Computed values

- CsCl-type BrTl: rVV10 TO phonon at Γ 45.0 cm⁻¹; vs expt.: zone-centre TO phonon 43 cm⁻¹ (table mostly at 300 K)
- perovskite F3KNi (Pm-3m, cubic): LDA (remark: in its own antiferromagnetic order) net moment 0.00 μB/atom
- K2ReH9 (P-62m): r2SCANh calculated least direct gap 6.46 eV
- BiErO9W2 (Pnma, orthorhombic): vdW-DF-cx lattice constant a 31.908 Å, lattice constant b 5.627 Å, lattice constant c 3.919 Å; vs expt.: a = 32.112, b = 5.64, c = 3.958 Å (293 K, diffraction, on the paper's own axes)
- rutile F2Fe: r2SCAN0 lattice constant a 4.670 Å, lattice constant c 3.295 Å; vs expt.: a = 4.679, c = 3.304 Å (rutile)
- GdIn3 (Pm-3m, cubic): PBEsol spin moment of Gd 7.00 μB
- CaCl2-type Br2Ca (Pnnm, orthorhombic): optB86b-vdW energy of formation -2.09 eV/atom; vs expt.: formation enthalpy -682.8 kJ/mol, or -2.359 eV/atom
- Ba2ZnV2O8 (P21/c), on the r2SCAN structure: r2SCANh calculated least direct gap 4.83 eV
- Fe3Si (Fm-3m, cubic): MS2 energy of formation -0.26 eV/atom; vs expt.: formation enthalpy -80.39 kJ/mol (298 K, calorimetry by Körber and Oelsen)
- NiPr (Cmcm, orthorhombic): revTPSS lattice constant a 3.823 Å, lattice constant b 10.589 Å, lattice constant c 4.243 Å; vs expt.: a = 3.831, b = 10.543, c = 4.369 Å (diffraction, on the paper's own axes)
- zinc-blende GaN (F-43m, cubic): SCAN calculated band gap 2.08 eV; vs expt.: band gap 3.23 eV (zincblende, 298 K)
- huntite-type B4Fe3GdO12: vdW-DF3-opt2 energy of formation -2.25 eV/atom